Simulation summary

crystal  symmetry  theory  V/N [Å³/atom]  measured
beta-MoGe₂  -  MACE-MPA-0 (machine-learned potential)  15.7  MoGe2 (Pnma): volume = 15.65 Å³/atom (diffraction)
alpha-ZrNCl  Pmmn  r2SCAN+rVV10  19.7  ZrNCl (R-3m): volume = 17.29 Å³/atom (diffraction)